DFT results

| formula | symmetry | system | theory | remark | result | expt. |
|---|---|---|---|---|---|---|
| InBSb2 | R3m | under an applied pressure of 2 GPa | r2SCAN meta-GGA | - | average electron speed at the Fermi level 8.000 10⁵ m/s | - |
| marcasite FeS2 | Pnnm | +1.6% axial strain along [001] at fixed cross-section | PET-OMat-S (machine-learned potential) | - | strain energy 3.127 meV atom⁻¹; uniaxial stress (tension positive) 4.728 GPa | - |
| Ga5P2As2Sb | I-4m2 | - | PET-OMAD-S (machine-learned potential) | - | average volume per atom 23 A^3/atom | - |
| MoSSe | - | nanosheet | LAK | doubtful | E_vac − E_CBM 4.7 eV | - |
| NiAs-type MoN | P6_3/mmc | -3% axial strain in the [0001] direction | DFT-LDA | - | average DOS within approximately ±0.2 eV of the Fermi level 0.437 states/eV per atom; average electron speed at the Fermi level 7.228 10⁵ m/s; strain energy 20.32 meV atom⁻¹; uniaxial stress (tension positive) -21.89 GPa | - |
| Pb2LaVO6 | Pmm2 | - | DFT (PBEsol) | doubtful | reciprocal of the direction-averaged inverse hole effective mass 0.731 m0 | - |
| AlBN2 | C2/m | - | rVV10 | - | average volume per atom 11 A^3/atom | - |
| BiAsS2 | P3m1 | on the lattice of BiAsSe2 | vdW-DF-cx | - | average DOS within approximately ±0.4 eV of the Fermi level 0.146 states/eV per atom | - |
| HfZrC2 | R-3m | - | DFT (PBEsol) | - | length of lattice vector a 3.282 Å; lattice parameter c 16.07 Å; crystal density 9.759 g cm⁻³; ⟨dNN⟩ 2.317 Å | - |
| Na2O | Fm-3m | - | DFT (PBE) | - | lowest q = 0 optical phonon frequency ν_opt (minus sign if imaginary) 232.7 cm^-1; mean clamped-ion dielectric constant 3.257; directionally averaged long-wavelength refractive index 1.805; Δn (ne − no) 0.000 | - |
| Ga-II | I-43d | (111) plane strained biaxially by +0.5% | PET-OMAD-S (machine-learned potential) | - | average volume per atom 18 A^3/atom | unstrained Ga (Cmcm): volume = 18.63 Å³/atom (220 K, diffraction) |
| GeTi3C3Sn | P3m1 | - | rev-vdW-DF2 | doubtful: it includes the strain energy of another functional's geometry | formation enthalpy 0.0 eV atom⁻¹ | - |
| Sn2MgSe3 | P4/nmm | - | HSE06@PBE | - | calculated minimum vertical band gap 1.087 eV | - |
| V2SeP | P-6m2 | - | DFT (PBEsol) | - | average volume per atom 14 A^3/atom | - |
| BaHfAl4 | F-43m | - | DFT-LDA | - | average DOS within approximately ±0.2 eV of the Fermi level 0.734 states/eV per atom | - |
| Al6PAs2Sb3 | P3m1 | +2.25% biaxial strain in the (0001) plane | DFT (PBEsol) | - | average electron effective mass 0.21 m0 | - |